First-principles data

| crystal | space group | system | experiment | functional | volume per atom [Å^3/atom] |
|---|---|---|---|---|---|
| chromium nitride CrN | I4/mmm | - | CrN (Fm-3m): volume 8.92 Å³/atom (diffraction) | DFT (LDA) | 8.1 |
| wurtzite HgS | P63mc | -2.4% uniaxial strain along [11-20] | unstrained HgS (F-43m): volume 25.05 Å³/atom (diffraction) | Stillinger-Weber (force field) | 24.9 |
| aluminum molybdenum nitride AlMoN2 | P-3m1 | - | - | rSCAN | 9.1 |
| Hf4S5Se3 | Cm | - | - | SevenNet-0 (machine-learned potential) | 24.2 |
| K2MoCl6 | Fm-3m | +0.75% biaxial strain in the (111) plane | unstrained K2MoCl6 (Fm-3m): volume 26.55 Å³/atom (diffraction) | PET-OMat-S (machine-learned potential) | 28.5 |
| SnHfSrPbO6 | P4/mmm | - | - | MACE-MPA-0 (machine-learned potential) | 14.1 |
| Ga2AlSb3 | P3m1 | - | - | DFT (r2SCAN) | 29.1 |
| GeSiCSn | Pmm2 | - | - | DFT-PBEsol | 18.1 |
| titanium aluminum sulfide Ti2AlS4 | Fd-3m | at 9 GPa | - | GFN1-xTB (tight binding) | 15.8 |
| indium gallium arsenide In2Ga3As5 | C2 | - | - | vdW-DF | 27.9 |
| Y3Sc2InSb6 | P3m1 | - | - | DFT (r2SCAN) | 28.2 |
| cadmium zinc sulfide CdZn3S4 | P3m1 | - | - | Stillinger-Weber (force field) | 21.0 |
| Ga2Al2As3Bi | Pm | [100] axis strained uniaxially by +1% | - | RPBE | 27.2 |
| intermetallic HgZnAl6 | P4/mmm | (110) in-plane biaxial strain of -1.2% | - | DFT (r2SCAN) | 16.4 |
| c-BN | - | [111] axis strained uniaxially by -1.5% | unstrained BN (F-43m): volume 5.91 Å³/atom (diffraction) | CHGNet 0.3.0 (machine-learned potential) | 5.9 |
| W3MoGe2Si6 | C2/m | -2% biaxial strain in the (100) plane | - | DFT (r2SCAN) | 13.4 |
| FeSi-type RuSi | P213 | - | - | DFT-PBE | 13.3 |
| W2Se3Te | Imm2 | - | - | PET-OMat-S+D3(BJ) (machine-learned potential) | 21.3 |
| aluminum arsenide AlAs | - | at 6 GPa | AlAs (F-43m) at ambient pressure: volume 22.67 Å³/atom (diffraction) | PBE+D3(BJ) | 21.2 |
| tantalum niobium tungsten carbide Ta2NbW2C5 | C2/m | [001] axis strained uniaxially by -1.5% | - | PET-OMAD-S (machine-learned potential) | 10.7 |
| beta-tin Si | I41/amd | (001) in-plane biaxial strain of +1% | unstrained Si (Fd-3m): volume 20.02 Å³/atom (300 K, diffraction) | PET-OMAD-S (machine-learned potential) | 15.2 |
| intermetallic Na2Ga | I4/mcm | - | - | DFT (r2SCAN) | 27.0 |
| intermetallic WMoAl10 | P312 | (0001) in-plane biaxial strain of -2% | - | DFT-PBEsol | 14.7 |
| intermetallic YNbCoNi | Amm2 | at 6 GPa | - | DFT-PBEsol | 15.4 |
| chromium oxide Cr2O3 | R-3c | (10-10) in-plane biaxial strain of +1% | unstrained Cr2O3 (R-3c): volume 9.64 Å³/atom (diffraction) | MACE-MPA-0 (machine-learned potential) | 10.4 |
| iron aluminum oxide FeAlO3 | R-3 | - | FeAlO3 (Pna21): volume 9.85 Å³/atom (298 K, diffraction) | SevenNet-l3i5 (machine-learned potential) | 9.6 |
| Mo2Se3Te | P3m1 | [0001] axis strained uniaxially by +1.5% | - | DFT (LDA) | 20.9 |
| strontium indium arsenide SrIn2As2 | P63/mmc | [11-20] axis strained uniaxially by -1.2% | - | MACE-MPA-0 (machine-learned potential) | 29.2 |
| Ga2PAs | Pm | ordered Pm structure with 56% unlike-atom pairs | - | DFT-PBE | 22.6 |
| SiGe | R-3m | (0001) in-plane biaxial strain of +2% | - | SevenNet-l3i5 (machine-learned potential) | 22.5 |
| B2 TiPt | - | - | volume 16.26 Å³/atom (diffraction) | EAM (force field) | 16.7 |
| fcc Co | - | - | volume 11.17 Å³/atom (diffraction) | DFT (r2SCAN) | 10.9 |